DFT results

* tetragonal indium monophosphide (InP) (P42/mnm, no. 136): DFT-HSE06 (remark: without LO-TO splitting) highest phonon wavenumber at q = 0 (without LO–TO splitting) 352 cm^-1 [observed: InP (zinc blende, F-43m): highest zone-centre phonon = 305 cm⁻¹ (single crystal, 300 K, Raman scattering)]
* trigonal Ga2In2PSb3 (P3m1, no. 156), uniaxial ε_[0001] = +1.6%, ε_⊥ = 0: DFT-r2SCAN (remark: without LO-TO splitting) highest phonon wavenumber at q = 0 (without LO–TO splitting) 304 cm^-1
* tetragonal Al2Ga3YN6 (P-4m2, no. 115): PET-OMAD-S (machine-learned potential) (remark: without LO-TO splitting) highest phonon wavenumber at q = 0 (without LO–TO splitting) 743 cm^-1
* AgInI4 (I-4), at 3 GPa: DFT-PBEsol (remark: without LO-TO splitting) highest phonon wavenumber at q = 0 (without LO–TO splitting) 186 cm^-1
* rhombohedral MoV2TaO6 (R3, no. 146), under 5 GPa pressure: SevenNet-l3i5 (machine-learned potential) (remark: without LO-TO splitting) highest phonon wavenumber at q = 0 (without LO–TO splitting) 701 cm^-1
* Al4SiGe3O14 (R-3m): DFT-r2SCAN (remark: without LO-TO splitting) highest phonon wavenumber at q = 0 (without LO–TO splitting) 1025 cm^-1
* tetragonal NbTiHfC3 (I4mm, no. 107): SevenNet-l3i5 (machine-learned potential) (remark: without LO-TO splitting) highest phonon wavenumber at q = 0 (without LO–TO splitting) 710 cm^-1
* hexagonal V4C2SSe (P-6m2, no. 187): DFT-PBEsol (remark: without LO-TO splitting) highest phonon wavenumber at q = 0 (without LO–TO splitting) 680 cm^-1
* Sc2AlN3 (P-3m1), +0.8% biaxial strain in the (0001) plane: DFT-PBEsol (remark: without LO-TO splitting) highest phonon wavenumber at q = 0 (without LO–TO splitting) 691 cm^-1
* trigonal Al3GaN3As (P3m1, no. 156): HSE12s (remark: without LO-TO splitting) highest phonon wavenumber at q = 0 (without LO–TO splitting) 748 cm^-1
* Sr3PbTe4 (Pmmm): PET-MAD-S 1.6 (machine-learned potential) (remark: without LO-TO splitting) highest phonon wavenumber at q = 0 (without LO–TO splitting) 138 cm^-1
* monoclinic HgPdTl2Br6 (C2/m, no. 12), at the lattice parameters of Tl2PdHgCl6: DFT-PBEsol (remark: without LO-TO splitting) highest phonon wavenumber at q = 0 (without LO–TO splitting) 270 cm^-1